DFT results

When Co2NiPd2Al5 (space group P-1) is calculated with HSEsol, the calculated Eg is 0.00 eV.
We ran DFT-PBEsol on CaPdP (space group P63/mmc) ((10-10) plane strained biaxially by +1%) and found that its calculated Eg is 0.00 eV.
When 2H-NbSe2 (space group P63/mmc) is calculated with rVV10, the calculated Eg is 0.00 eV. As measured, it has a band gap of 0 eV (2H, a metal, no gap).
When Sr3SiO (space group Pm-3m) (cell parameters taken from Ca3SiO) is calculated with DFT (LDA), the calculated Eg is 0.00 eV. As measured, Sr3SiO (Pnma) has an optical gap of 0.84 eV (from a Tauc plot for a direct gap, at room temperature, by diffuse reflectance, on a pressed powder).
When Ga2Al5P4Bi3 (space group R3m) is calculated with DFT-PBEsol, the calculated Eg is 0.00 eV.
When TiSnS4 (space group P-4m2) is calculated with hybrid DFT (HSE06), the calculated Eg is 1.21 eV.
When Mg2Sn2PAs3 (space group P1) is calculated with HSE12s, the calculated Eg is 1.49 eV.
We ran hybrid DFT (HSE06) on Sc2GeSe4 (space group C2/m) and found that its calculated Eg is 1.07 eV.
When Pb2Ti4O9F2 (space group C2/m) (+2% biaxial strain in the (010) plane) is calculated with GLLB-SC, the calculated Eg is 4.17 eV. In experiments on unstrained Pb2Ti4O9F2 (C2/m), the optical gap is 3.0 eV (at an unstated temperature, by diffuse reflectance spectroscopy).
We ran DFT (LDA) on Cu2HgSnS2Se2 (space group P1) and found that its calculated Eg is 0.00 eV.
When Ca2MgNi4Al3 (space group P-4m2) (+0.8% uniaxial strain along [001]) is calculated with DFT (r2SCAN), the calculated Eg is 0.00 eV.
We ran rMS-RPBEl on TiAu4 (space group I4/m) and found that its calculated Eg is 0.00 eV.
We ran MN15-L on VNbMoRu3 (space group P4mm) and found that its calculated Eg is 0.00 eV.
When Ba2Li6In (space group P-3m1) (ε = +3% along [0001], all other strain components zero) is calculated with hybrid DFT (HSE06), the calculated Eg is 0.00 eV.
We ran PBEsol+DMFT on VSTe (space group I212121) (on the lattice of SnSTe) and found that its calculated Eg is 0.00 eV.
When V3B4 (space group Immm) (+3% uniaxial strain along [001]) is calculated with hybrid DFT (HSE06), the calculated Eg is 0.00 eV.